Computed values

Task: estimate the r2SCAN result for monoclinic YAgSe2 [C2/m, monoclinic].
Answer: theoretical band gap 2.14 eV

Task: estimate the LDA result for rhombohedral CdZn3S2Te2 [R3m, rhombohedral].
Answer: formation energy -0.54 eV/atom

Task: estimate the PBEsol result for rhombohedral ordered Cs0.8K0.2H [R-3m, rhombohedral].
Answer: elastic constant C13 6.71 GPa, elastic constant C33 19.26 GPa, elastic constant C44 10.21 GPa, Poisson's ratio (Hill average) 0.210, longitudinal speed of sound in a polycrystal 2.508 km/s and transverse speed of sound in a polycrystal 1.520 km/s

Q: What does PET-OMAD-S (machine-learned potential) give for orthorhombic WTa2Ru5 [Fmm2, orthorhombic]?
A: The shear modulus (Hill average) is 86.25 GPa, the Young's modulus (Hill average) is 234.3 GPa, the Poisson's ratio (Hill average) is 0.358, the longitudinal speed of sound in a polycrystal is 5.124 km/s, the transverse speed of sound in a polycrystal is 2.408 km/s and the elastic Debye temperature is 329.6 K.

Task: estimate the PBEsol result for orthorhombic TaNb2Mn3Co3Ga3 [Imm2, orthorhombic].
Answer: formation energy -0.29 eV/atom

Task: estimate the PBEsol result for orthorhombic Ga6PSb5 [Pmm2, orthorhombic].
Answer: shear modulus (Hill average) 32.17 GPa, Young's modulus (Hill average) 80.56 GPa, Poisson's ratio (Hill average) 0.252, Vickers hardness (empirical estimate) 4.857 GPa, longitudinal speed of sound in a polycrystal 4.229 km/s and transverse speed of sound in a polycrystal 2.435 km/s

Q: What does r²SCAN+D3(BJ) give for orthorhombic SiSe2 [Ibam, orthorhombic] (keeping the SiS2 lattice)?
A: The mean distance to the nearest neighbour is 2.260 Å and the mean distance from the Se site to its 2 nearest neighbours is 2.260 Å.

Q: What does r²SCAN+SOC give for hexagonal LuZr3 [P-6m2, hexagonal]?
A: The formation energy is 0.01 eV/atom.

Task: estimate the LDA result for wurtzite ZnO [P63mc] (+2.4% biaxial strain in the (10-10) plane, other dimensions held).
Answer: energy relative to the unstrained cell 13.61 meV/atom and mean in-plane stress, positive in tension 7.565 GPa

Task: estimate the HSE06 result for In3AlAs2Bi2 [P3m1].
Answer: formation energy -0.16 eV/atom

Task: estimate the PBEsol result for triclinic CuV2O6 [P-1, triclinic].
Answer: volume 12.7 Å³/atom

Task: estimate the PBEsol result for tetragonal Cs2BaCl2Br2 [I4/mmm, tetragonal].
Answer: formation energy -2.15 eV/atom

Task: estimate the PBEsol result for orthorhombic Mg3V2O8 [Cmce, orthorhombic] (+0.5% equibiaxial strain in (001)).
Answer: lowest optical phonon at the zone centre (negative if imaginary) 136.6 cm⁻¹, mean electronic relative permittivity 3.790 and long-wavelength refractive index (mean over directions) 1.947

Task: estimate the BEEF-vdW result for tetragonal SrPtGe3 [I4mm, tetragonal].
Answer: lowest optical phonon at the zone centre (negative if imaginary) 80.68 cm⁻¹

Task: estimate the vdW-DF2 result for GaB2N2P [I-4m2].
Answer: volume 10.2 Å³/atom

Task: estimate the LDA result for orthorhombic Cu3SbTe2S2 [Cmm2, orthorhombic].
Answer: density of states within about 0.4 eV of the Fermi level 0.515 states/eV per atom

Task: estimate the SevenNet-0 (machine-learned potential) result for orthorhombic CsAuHgTe2 [Cmme, orthorhombic].
Answer: formation energy -0.52 eV/atom

Q: What does HSE06 give for rhombohedral SrSnO3 [R-3c, rhombohedral]?
A: The density is 6.398 g/cm³, the mean distance to the nearest neighbour is 2.144 Å, the lattice constant a is 5.738 Å, the lattice constant c is 13.89 Å and the mean distance from the Sn site to its 6 nearest neighbours is 2.051 Å.
Experiment gives SrSnO3 (orthorhombic, Pnma) a density of 6.56 g/cm³ (powder, X-ray density).

Task: estimate the r²SCAN+SOC result for orthorhombic FeAl [Imma, orthorhombic] (+3% equibiaxial strain in (001)).
Answer: density of states within about 0.2 eV of the Fermi level 0.543 states/eV per atom, largest spin moment on one atom 2.468 μB and largest orbital moment on one atom, in size 0.053 μB
In the lab, unstrained FeAl (Pm-3m) shows an ordered moment of 0 μB (for Fe).

Task: estimate the PBEsol result for Cs3RbS2 [P-4m2].
Answer: elastic Debye temperature 128.9 K

Task: estimate the PBEsol result for orthorhombic La2Pt4ZnAg3 [C222, orthorhombic] (+2% equibiaxial strain in (100)).
Answer: volume 20.2 Å³/atom

Task: estimate the PET-OMat-S (machine-learned potential) result for monoclinic Li2BaI4 [C2/m, monoclinic] (remark: without LO-TO splitting).
Answer: highest zone-center phonon frequency 291 cm-1

Task: estimate the TPSS result for rhombohedral PdNiSi4 [R-3m, rhombohedral].
Answer: volume 14.6 Å³/atom

Task: estimate the r2SCAN result for orthorhombic La2TeSeHF [Imm2, orthorhombic].
Answer: volume 22.2 Å³/atom